Calculated properties

revTPSS predicts that Bi<sub>3</sub>(TeO<sub>6</sub>)(BO<sub>3</sub>) (P6<sub>3</sub>, No. 173) has a length of lattice vector a of 8.827 Å and a length of lattice vector c of 5.825 Å. Experiment gives it a = 8.751, c = 5.898 Å (293 K, diffraction).
r²SCAN+rVV10, Reuss's bound, as under hydrostatic pressure predicts that TiOCl (Pmmn) has a bulk modulus K of 30 GPa. In the lab, it shows a bulk modulus of 31 GPa (orthorhombic layered oxyhalide, ambient-pressure phase, 300 K, synchrotron x-ray powder diffraction).
OFR2 gives Ti<sub>3</sub>SiC<sub>2</sub> (P6<sub>3</sub>/mmc, No. 194) a single-crystal elastic constant C33 of 366 GPa, a single-crystal elastic constant C44 of 153 GPa and a single-crystal elastic constant C66 of 143 GPa.
HSE06 gives matlockite-type BiOCl a volume per atom of 19.9 Å³/atom. In experiments on it, the volume is 18.52 Å³/atom (diffraction).
MS2 gives spinel Na<sub>2</sub>WO<sub>4</sub> a ΔH<sub>f</sub> of -2.17 eV/atom. Measurements on it find a formation enthalpy of -370.2 kcal/mol (298 K).
r²SCANh predicts that Ni<sub>3</sub>V<sub>2</sub>O<sub>8</sub> (Cmce, No. 64) has a Ni spin moment of 1.68 Bohr magnetons. Experimentally, it has an ordered moment of 2.28 μB (single crystal, for Ni, 0.1 K, single-crystal neutron diffraction).
rev-vdW-DF2 gives Na<sub>2</sub>In<sub>2</sub>SiS<sub>6</sub> (Cc, No. 9) a ΔH<sub>f</sub> of -0.88 eV/atom.
PBEsol gives Tb<sub>4</sub>GaSbS<sub>9</sub> (Aea2, No. 41) (remark: 4f levels left out) a computed bandgap of 2.09 eV. Experiment gives it a band gap of 2.44 eV (orthorhombic).
LC-ωPBE predicts that FePS<sub>3</sub> (C2/m, No. 12) (on the r2SCAN+rVV10 structure) has a computed minimum direct energy gap of 7.77 eV.
optB88-vdW gives Cu<sub>2</sub>ZnSnSe<sub>4</sub> (I-42m, No. 121) a computed bandgap of 0.00 eV. Experiment gives Cu2ZnSnSe4 (kesterite, I-4) a band gap of 1.05 eV (direct, at zone centre, diffuse reflectance and transmission).
r²SCAN+D3 gives VAu<sub>2</sub> (Cmcm, No. 63) a ΔH<sub>f</sub> of -0.15 eV/atom.
vdW-DF3-opt2 gives B1 CaS a volume per atom of 22.5 Å³/atom. In the lab, it shows a volume of 23.03 Å³/atom (diffraction).
vdW-DF-cx gives Zn<sub>4</sub>Si<sub>2</sub>O<sub>7</sub>(OH)<sub>2</sub>·H<sub>2</sub>O (Imm2, No. 44) a length of lattice vector a of 8.456 Å, a b-axis length of 10.749 Å and a length of lattice vector c of 5.093 Å. Measurements on it find a = 8.367, b = 10.73, c = 5.115 Å (diffraction, on the paper's own axes).
revPBE gives CoP<sub>3</sub> (Im-3, No. 204) a ΔH<sub>f</sub> of -0.48 eV/atom. In the lab, CoP3 (Im-3) shows a formation enthalpy of -65 kcal/mol (298 K).
HSE06+D3 gives TiCoSn (F-43m, No. 216) a ΔH<sub>f</sub> of -0.28 eV/atom.
HSE06+D3 gives tetragonal Ni<sub>3</sub>P a net magnetic moment μ of 0.20 μB/atom.
vdW-DF-cx gives monoclinic ZnB12O24H10 (P21/c) a length of lattice vector a of 11.498 Å, a b-axis length of 8.594 Å, a length of lattice vector c of 8.678 Å and an angle β between lattice vectors a and c of 102.42 degrees.
AM05 predicts that CuSiO<sub>3</sub>·H<sub>2</sub>O dioptase has a length of lattice vector a of 14.628 Å and a length of lattice vector c of 7.759 Å. When it is measured, a = 14.61, c = 7.8 Å (dioptase (phenacite type), 298 K, X-ray diffraction).
revPBE+D3 predicts that NaSb (P2<sub>1</sub>/c, No. 14) has a volume per atom of 27.3 Å³/atom. As measured, NaSb (P21/c) has a volume of 29.80 Å³/atom (diffraction).
PET-OMat (a learned potential that was trained on PBE), at its own relaxed structure and not DFT's predicts that Sc<sub>5</sub>Sn<sub>3</sub> (P6<sub>3</sub>/mcm, No. 193) has a volume per atom of 23.6 Å³/atom. In experiments on it, the volume is 22.85 Å³/atom (diffraction).
AM05 gives Mn5Si3O12 (Ia-3d) a volume per atom of 10.2 Å³/atom. Experiment gives it a volume of 10.40 Å³/atom (diffraction).
r²SCAN0 gives pyrochlore Yb<sub>2</sub>Ti<sub>2</sub>O<sub>7</sub> a length of lattice vector a of 9.964 Å. Measurements on Yb2Ti2O7 (Fd-3m) find a = 10.03 Å (cubic pyrochlore, 300 K, powder X-ray diffraction).
r²SCAN0 predicts that melilite-type Sr<sub>2</sub>MgSi<sub>2</sub>O<sub>7</sub> has a computed bandgap of 7.49 eV. In the lab, it shows an optical gap of 7.0 eV (roughly, between 10 K and room temperature, from the excitation spectra of Eu²⁺).
BEEF-vdW predicts that omeiite (OsAs<sub>2</sub>) (Pnnm, No. 58) has a length of lattice vector a of 5.490 Å, a b-axis length of 6.278 Å and a length of lattice vector c of 3.062 Å. In the lab, it shows a = 5.406, b = 6.175, c = 2.994 Å (298 K, diffraction, on the paper's own axes).
r2SCAN predicts that ZrSe<sub>3</sub> (P2<sub>1</sub>/m, No. 11) (on the r2SCAN+D4 structure) has a high-frequency relative permittivity of 9.03.
r²SCAN+D3 predicts that Nb2AlC MAX phase (P63/mmc) has a length of lattice vector a of 3.089 Å and a length of lattice vector c of 13.893 Å. Measurements on it find a = 3.1, c = 13.8 Å (MAX phase).
r²SCAN-L predicts that 2H-WSe<sub>2</sub> (P6<sub>3</sub>/mmc, No. 194) has a computed bandgap of 1.25 eV. When it is measured, the band gap is 1.2 eV (2H).
MS2 gives CsAg5Te3 (P42/mnm) a volume per atom of 26.6 Å³/atom. When CsAg5Te3 (P42/mnm) is measured, the volume is 27.51 Å³/atom (diffraction).
r²SCAN0 gives B11 TiAg (P4/nmm) a length of lattice vector a of 2.892 Å and a length of lattice vector c of 8.167 Å. Measurements on it find a = 4.11 Å (tP4).
B3LYP predicts that fluorite-type AuGa<sub>2</sub> has a length of lattice vector a of 6.319 Å. As measured, it has a = 6.095 Å (cubic).
BEEF-vdW gives cubic Hf3N4 (I-43d) a bulk modulus K of 206 GPa. Experiment gives it a bulk modulus of 227 GPa (powder, compression measurements).
PBE+D3 predicts that Zr5Pb3 (P63/mcm) has a volume per atom of 23.0 Å³/atom. Experiment gives it a volume of 23.04 Å³/atom (diffraction).